{"formula": "orthorhombic NiPtGeSi", "sg": "Pmc21, no. 26", "case": "+2% uniaxial strain along [001]", "xc": "PET-MAD-S 1.6 (machine-learned potential)", "atomic volume [Å3/atom]": 14.3}
{"formula": "ZrCrN2", "sg": "R-3m", "case": "at 6 GPa", "xc": "GGA-PBEsol", "atomic volume [Å3/atom]": 9.8}
{"formula": "monoclinic Sc4GeO8", "sg": "C2/m, no. 12", "xc": "GGA-PBE", "atomic volume [Å3/atom]": 12.3}
{"formula": "monoclinic Ge3Si3N8", "sg": "Pm, no. 6", "case": "+1.5% uniaxial strain along [100]", "xc": "PET-OMAD-S+D3(BJ) (machine-learned potential)", "atomic volume [Å3/atom]": 11.3}
{"formula": "hexagonal In2Ni3Pd", "sg": "P-6m2, no. 187", "xc": "GGA-PBEsol", "atomic volume [Å3/atom]": 15.8}
{"formula": "monoclinic Nb4Ta2CN2", "sg": "C2, no. 5", "xc": "GGA-PBE", "atomic volume [Å3/atom]": 13.7}
{"formula": "Sn2Re2S7Se", "sg": "P3m1", "xc": "PBE+D3(BJ)", "atomic volume [Å3/atom]": 19.9}
{"formula": "cubic SnRh", "sg": "P213, no. 198", "xc": "PET-MAD-S 1.6 (machine-learned potential)", "atomic volume [Å3/atom]": 17.1, "experiment": "volume = 16.92 Å³/atom (diffraction)"}
{"formula": "orthorhombic Al4CuAu", "sg": "Cccm, no. 66", "case": "+1.2% uniaxial strain along [100]", "xc": "GGA-PBEsol", "atomic volume [Å3/atom]": 15.9}
{"formula": "SiC", "sg": "P3m1", "xc": "GFN1-xTB (tight binding)", "remark": "doubtful: it relaxed to a cell whose proportions differ from the given one's by over 8%", "atomic volume [Å3/atom]": 12.0, "experiment": "SiC (R3m): volume = 10.33 Å³/atom (diffraction)"}
{"formula": "BiSbTe3", "sg": "P21/m", "xc": "PBE+D3(BJ)", "atomic volume [Å3/atom]": 32.7}
{"formula": "tetragonal TiZr3O8", "sg": "P-4m2, no. 115", "case": "at 10 GPa", "xc": "revPBE", "atomic volume [Å3/atom]": 10.8}
{"formula": "SnSi3O8", "sg": "C2", "xc": "CHGNet 0.3.0+D3(BJ) (machine-learned potential)", "atomic volume [Å3/atom]": 13.9}
{"formula": "hexagonal MnZr6Te2", "sg": "P-62m, no. 189", "xc": "MACE-MPA-0 (machine-learned potential)", "atomic volume [Å3/atom]": 21.3}
{"formula": "hexagonal V3ScAs5", "sg": "P-62m, no. 189", "case": "at 4 GPa", "xc": "MACE-MPA-0 (machine-learned potential)", "remark": "doubtful: it relaxed to a cell whose proportions differ from the given one's by over 8%", "atomic volume [Å3/atom]": 23.2}
{"formula": "orthorhombic distrontium copper trioxide", "sg": "Immm, no. 71", "case": "-0.75% uniaxial strain along [010]", "xc": "GGA-PBE", "atomic volume [Å3/atom]": 14.8, "experiment": "unstrained Sr2CuO3 (Immm): volume = 14.54 Å³/atom (diffraction)"}
{"formula": "orthorhombic Si2GeO6", "sg": "C222, no. 21", "case": "+1% uniaxial strain along [100]", "xc": "PBEsol+D3", "atomic volume [Å3/atom]": 14.5}
{"formula": "monoclinic BiSbSe3", "sg": "Cm, no. 8", "xc": "PBE+D3(BJ)", "atomic volume [Å3/atom]": 27.3}
{"formula": "rhombohedral Sn2Si5", "sg": "R3m, no. 160", "xc": "GFN1-xTB (tight binding)", "atomic volume [Å3/atom]": 24.4}
{"formula": "CsCl-type OsZr", "xc": "SCAN", "atomic volume [Å3/atom]": 17.3, "experiment": "volume = 17.37 Å³/atom (diffraction)"}
{"formula": "monoclinic Pt2Ni2GeSi3", "sg": "Pm, no. 6", "case": "+1.6% uniaxial strain along [010]", "xc": "MACE-MPA-0 (machine-learned potential)", "atomic volume [Å3/atom]": 14.3}
{"formula": "CdSiO3", "sg": "Cm", "xc": "MACE-MPA-0 (machine-learned potential)", "atomic volume [Å3/atom]": 12.5, "experiment": "CdSiO3 (P21/c): volume = 12.62 Å³/atom (293 K, diffraction)"}
{"formula": "tetragonal manganese(II) selenide", "sg": "I-4m2, no. 119", "xc": "MACE-MPA-0+D3(BJ) (machine-learned potential)", "remark": "doubtful", "atomic volume [Å3/atom]": 25.3, "experiment": "MnSe (P63mc): volume = 24.70 Å³/atom (diffraction)"}
{"formula": "monoclinic Zr2Al2O7", "sg": "C2/m, no. 12", "xc": "GGA-PBEsol", "atomic volume [Å3/atom]": 12.3}